DFT results

Y₂Ti₆N (space group P-3m1) / CHGNet 0.3.0 (machine-learned potential) / volume 18.3 Å³ per atom
Cd₃Mg₂Ba (space group P4/mmm) / r2SCAN / volume 25.6 Å³ per atom
AlLiSiGeO₆ (space group P2), ε_biax = -0.5% in the (010) plane / PBEsol / volume 13.9 Å³ per atom
AlCo₂Ta (space group Fm-3m) / PET-OMat-S (machine-learned potential) / volume 13.1 Å³ per atom
AlZnV₄C₂ (space group P-6m2), +2% strain applied along the [1-100] axis / r²SCAN+D3(BJ) / volume 11.8 Å³ per atom
Fe₄Pt₃ (space group R3) / PBEsol / volume 13.2 Å³ per atom
GaTlCr₄ (space group P4/nmm) / PET-OMat-S (machine-learned potential) (remark: doubtful: it relaxed to a cell whose proportions differ from the given one's by over 8%) / volume 14.7 Å³ per atom
Mo₃NbS₃Se₅ (space group P3m1), 1 GPa / GFN1-xTB (tight binding) (remark: doubtful: it relaxed to a cell whose proportions differ from the given one's by over 8%) / volume 18.2 Å³ per atom
C (space group I4/mmm) / rev-vdW-DF2 / volume 7.1 Å³ per atom [measured: C (Fd-3m): volume = 5.67 Å³/atom (diffraction)]
C30H20OS (space group P-1) / rVV10 / volume 10.0 Å³ per atom [measured: volume = 10.65 Å³/atom (298 K, diffraction)]
AuBa (space group Pm-3m) / PET-MAD-S 1.6 (machine-learned potential) / volume 31.5 Å³ per atom [measured: AuBa (Pnma): volume = 32.83 Å³/atom (diffraction)]
AlAu (space group P2₁/m), +1% strain applied along the [001] axis / PET-OMAD-S (machine-learned potential) (remark: doubtful: it relaxed to a cell whose proportions differ from the given one's by over 8%) / volume 17.0 Å³ per atom
Na2O (space group Fd-3m) / r2SCAN / volume 40.9 Å³ per atom [measured: Na2O (Fm-3m): volume = 14.25 Å³/atom (diffraction)]
PbSn2Se3 (space group P-3m1) / r2SCAN / volume 28.0 Å³ per atom
cerium fluorosulfide (CeSF) (space group P6₃/mmc) / r2SCAN / volume 18.8 Å³ per atom [measured: CeSF (P4/nmm): volume = 18.45 Å³/atom (diffraction)]
TlHf₂C (space group P6₃/mmc) / PBEsol / volume 17.4 Å³ per atom
IrNiCu2Ag3 (space group Cm) / r2SCAN / volume 14.2 Å³ per atom
Ni₄HfMg (space group F-43m), ε_biax = -2.4% in the (001) plane / OFR2 / volume 12.5 Å³ per atom
Ru₁₂LaB₆ (space group R-3m) / r²SCAN+SOC / volume 12.5 Å³ per atom
La5Cd2Sn (space group I4/mcm), -3.6% biaxial strain in the (001) plane / PBEsol / volume 30.0 Å³ per atom
ordered Al₀.₇₅Ga₀.₂₅PS₃Se (space group P1), ε_biax = +0.5% in the (001) plane / PBEsol / volume 23.0 Å³ per atom
D019 InNi₃, ε_biax = +4.5% in the (0001) plane / CHGNet 0.3.0 (machine-learned potential) / volume 13.5 Å³ per atom
TiZr₃S (space group Pm-3m) / r2SCAN / volume 22.2 Å³ per atom
Au₂LuLaO₆ (space group R32) / r2SCAN / volume 13.3 Å³ per atom